DFT results

Hf$_{6}$ZnBi$_{2}$ (space group P-62m); r2SCAN meta-GGA; bulk modulus: 115 GPa
Cs2Hg2Se3 (space group C2/m); PET-OMAD-S (machine-learned potential); bulk modulus: 19 GPa
Ta$_{2}$Cr (space group I4/mmm); DFT (PBEsol); bulk modulus: 223 GPa
Sc5TiRu8In2 (space group P2/m); r2SCAN meta-GGA; bulk modulus: 167 GPa
CuIr$_{7}$ (space group Fm-3m); r2SCAN meta-GGA; bulk modulus: 346 GPa
TlYbSe2 (space group P63/mmc); DFT (PBEsol); bulk modulus: 47 GPa
AgGaS2 (space group P-4m2); vdW-DF-cx; bulk modulus: 69 GPa [expt.: AgGaS2 (I-42d): bulk modulus = 60 GPa (give or take 8, by high-pressure x-ray diffraction)]
MgTiCl$_{6}$ (space group R-3); HSE06 hybrid DFT; bulk modulus: 23 GPa
Li2Ta2Se3S (space group P3m1); DFT (PBEsol); bulk modulus: 80 GPa
Ti$_{2}$MnPt$_{2}$CuAl$_{2}$ (space group P-4m2); r2SCAN meta-GGA; bulk modulus: 193 GPa
La6Sb3PSe2 (space group C2/m); r2SCAN meta-GGA; bulk modulus: 63 GPa
Ru3Ga (space group Pm-3m), on the lattice of Fe3Ga; SevenNet-0 (machine-learned potential); bulk modulus: 411 GPa
MgHg$_{4}$SeTe$_{4}$ (space group R3m); PET-OMat-S+D3(BJ) (machine-learned potential); bulk modulus: 40 GPa
Lu$_{3}$In$_{5}$ (space group Cmmm); r2SCAN meta-GGA; bulk modulus: 65 GPa
ZrCr$_{2}$AlC$_{2}$ (space group P6$_{3}$/mmc); r2SCAN meta-GGA; bulk modulus: 152 GPa
Pt$_{3}$PdFe$_{4}$ (space group P4mm); PET-OMat-S (machine-learned potential); bulk modulus: 180 GPa